Simulation summary

| formula | space group | functional | result | experiment |
|---|---|---|---|---|
| Ca2Mg(CO3)3 | P31c | r2SCAN meta-GGA | formation energy per atom -2.35 eV/atom | - |
| spinel Mg2SiO4 | - | r2SCAN meta-GGA | atomic volume 9.4 Å^3/atom | volume 9.36 Å³/atom (diffraction) |